DFT results

Formula & Space group & System & Theory & Remark & Result & measured \\
\hline
montroydite (HgO) & Pnma & Bi substituting for Hg, 25% Bi & r2SCAN+D3(BJ) & - & lattice constant a 7.127 Å; lattice constant b 4.694 Å; lattice constant c 3.766 Å & - \\
monoclinic Gd2O3 & - & Eu-for-Gd substitution (EuGd) (site 2 of 3), 1 out of 12 & PBE0 & doubtful & calculated widest gap near the Fermi level 4.180 eV & Gd2O3 (C2/m): optical gap = 5.1 eV (roughly, at an unstated temperature, by electron energy-loss spectroscopy, on a thinned polycrystal) \\
Cr3GaTiSe8 & R3m & neutral Ti antisite on the Cr site (TiCr), simulation box of 26 atoms & Hartree-Fock & - & net spin moment of the cell 16 μB; largest spin moment on one atom 3.215 μB & - \\
ilmenite-type ZnTiO3 & R-3 & Ir substituting for Ti, 1 in 8 & DFT-HSE06 & - & lattice constant a 5.076 Å; lattice constant c 13.96 Å; mean distance from the doped site to its 6 nearest neighbours 2.006 Å; change in volume per atom 0.634 % & - \\
Sr2Zn2Sb2O & P6_3/mmc & neutral Sr antisite on the Zn site (SrZn), simulation box of 42 atoms & DFT-r2SCAN & - & calculated widest gap near the Fermi level 0.845 eV; calculated gap between filled and empty levels 0.845 eV & - \\
Al5P2Sb3(1 0 0) & I-4m2 & slab thickness = 6.2 Å & mBEEF & - & ionization potential 5.20 eV & - \\
Sn2Si5 & P1 & B-for-Si substitution (BSi) (site 10 of 10), 1 out of 20 & DFT-r2SCAN & - & density of states within about 0.4 eV of the Fermi level 0.095 states/eV per atom & - \\
TaW2Mo & Immm & - & DFT-r2SCAN & - & lattice constant a 3.189 Å; lattice constant b 4.492 Å; lattice constant c 9.079 Å; density 16.46 g/cm³; mean distance to the nearest neighbour 2.746 Å; shortest distance between two atoms 2.744 Å & - \\